compound; space group; case; method; remark; result; measured
CaZrTi₂O₇; C2; -; HSEsol; -; "calculated widest gap near the Fermi level 5.473 eV; calculated gap between filled and empty levels 5.473 eV"; -
Ta₃NbSn₂O₁₂; P1; -; r2SCAN; -; volume 13.0 Å³/atom; -
HfTa₄Nb₂C₇; C2/m; neutral C vacancy defect (Vac_C) (next to 2 Nb and 4 Ta), 28-atom cell; r²SCAN+SOC; -; density of states within about 0.4 eV of the Fermi level 0.322 states/eV per atom; -
Ba₃CaRu₂O₉; P3̄m1; Cu on the Ru site (Cu_Ru), 16.7% Cu; PBEsol; -; "spin polarisation near the Fermi level 23.66 %; net spin moment of the cell 3.285 μB; largest spin moment on one atom 1.099 μB"; -
CsMnCrF₆; P312; neutral Mn self-interstitial (Mnᵢ), 27-atom cell; r2SCAN; -; "net spin moment of the cell 31 μB; largest spin moment on one atom 4.604 μB"; -
TaSnS₄; P2₁/m; -; r²SCAN+D3(BJ); -; volume 21.3 Å³/atom; -
In₅AlP₆; Pmm2; neutral antisite Al on the In sublattice (Al_In) (site 3 of 3), 24-atom cell, from the pure elements; SevenNet-l3i5 (machine-learned potential); -; defect formation energy -0.71 eV; -
Mg₂V₂O₇; C2/m; neutral O vacancy defect (Va_O) (2-fold site), 33-atom cell; PBEsol; -; "net spin moment of the cell 2 μB; largest spin moment on one atom 0.486 μB"; -
Ga₄AlP₄As; I4̄m2; -; PBEsol; -; lowest optical phonon at the zone centre (negative if imaginary) 69.10 cm⁻¹; -
MnFeNi₁₄; P4/mmm; neutral Ni vacancy defect (Vac_Ni) (site 5 of 5), 32-atom cell; PBEsol; -; "density of states within about 0.4 eV of the Fermi level 1.333 states/eV per atom; spin polarisation near the Fermi level -43.86 %; net spin moment of the cell 28.39 μB; largest spin moment on one atom 3.186 μB"; -
AgCu₄Al₂; I4/mmm; -; r2SCAN; -; volume 13.0 Å³/atom; -
Cs₂KCrBr₆(110) slab; Fm3̄m; 15.7 Å film; r²SCAN+rVV10; -; net moment 0.30 μB/atom; -
CaMg₅P₄; P3̄m1; -; r2SCAN; -; energy of formation -0.96 eV/atom; -
ZrSnS₄; Pmn2₁; Mo on the Sn site (Mo_Sn), 1 in 4; rev-vdW-DF2; doubtful; "net spin moment of the cell 0.224 μB; largest spin moment on one atom 0.140 μB"; -
SrZn2P2; I4/mmm; (100) surface, 11.7 Å film; HISS; -; calculated band gap 0.80 eV; bulk SrZn2P2 (P-3m1): band gap = 1.7 eV (powder, diffuse reflectance)
Hf₄ZrBN₄; I4/m; -; SCAN+rVV10; doubtful: it includes the strain energy of another functional's geometry; energy of mixing from Hf5BN4 and Zr5BN4 in the I4/m structure 3.402 meV/atom; -